La2AgIn3 in P3m1 / PET-OMAD-S (machine-learned potential) / V/N 26.4 Å³/atom
Cs2CoS2F in P-3m1 / r²SCAN / V/N 22.1 Å³/atom
Co4Pt5Ni4 in I4/m / r²SCAN / V/N 12.7 Å³/atom
cubic BaSnO3 in Pm-3m / r²SCAN / V/N 14.1 Å³/atom; vs measured: volume 13.87 Å³/atom (diffraction)
ScIn2CrO6 in R3 / PET-OMat-S (machine-learned potential) / V/N 12.1 Å³/atom
VCo2NiSi5 in P3m1 / r²SCAN / V/N 12.8 Å³/atom
Ba4SiCl4 in C2/m / r²SCAN / V/N 40.4 Å³/atom
Ag12CuAu in Cmmm / EAM (force field) / V/N 16.7 Å³/atom
GaAl4N5 in Immm / HSE06 / V/N 8.4 Å³/atom
ZrRh5Al4 in P4/mmm / r²SCAN / V/N 14.1 Å³/atom
ordered MoSe1.75S0.25 in R3m / r2SCAN+D3(BJ) / V/N 20.1 Å³/atom
ordered Sr0.5Ca0.5LaAgTe3 in Pm / r²SCAN / V/N 32.9 Å³/atom
ZrTi2Pt2NiGe3 in Cm / PBEsol / V/N 17.1 Å³/atom
NbWO5 in P4/nmm / r²SCAN / V/N 14.2 Å³/atom
YNiGe2 in Cmcm / PBEsol / V/N 17.2 Å³/atom
YLuSi2 in Pm / r2SCAN+SOC / V/N 20.8 Å³/atom
ScGe2TaO8 in I-4m2 / PBEsol / V/N 11.2 Å³/atom
triclinic CaGe2O5 / r²SCAN / V/N 11.4 Å³/atom; vs measured: volume 11.35 Å³/atom (diffraction)
Mg2Zn4Se5Te in Cm / r²SCAN / V/N 24.9 Å³/atom
foordite Nb2SnO6 / MACE-MPA-0 (machine-learned potential) / V/N 13.7 Å³/atom; vs measured: volume 12.87 Å³/atom (diffraction)
FeCoNi10 in C2/m / MACE-MPA-0 (machine-learned potential) / V/N 11.0 Å³/atom
B2 PdMg / MS1 / V/N 15.6 Å³/atom; vs measured: volume 15.78 Å³/atom (diffraction)
ScNbRuRh in F-43m / SevenNet-0 (machine-learned potential) / V/N 16.5 Å³/atom
BeHg3S4 in P-43m / HSE06 / V/N 22.5 Å³/atom
CsUAuSe3 in Cmcm / PBEsol / V/N 28.7 Å³/atom
La3LuO6 in Cm / r²SCAN / V/N 15.6 Å³/atom
Hf2NbGa in P4/mmm / PET-MAD-S 1.6 (machine-learned potential) / V/N 19.2 Å³/atom
CaMgP in I4/mmm / LDA / V/N 20.0 Å³/atom
Al2Ga4P5As in P1 / PBEsol / V/N 20.6 Å³/atom
CaVB4 in P6/mmm / r²SCAN / V/N 9.7 Å³/atom
Pd2Ag2Al in I4/mmm / r2SCAN+SOC / V/N 15.5 Å³/atom
ordered LaZn3Si0.5Ge0.5 in Amm2 / r2SCAN+SOC / V/N 19.0 Å³/atom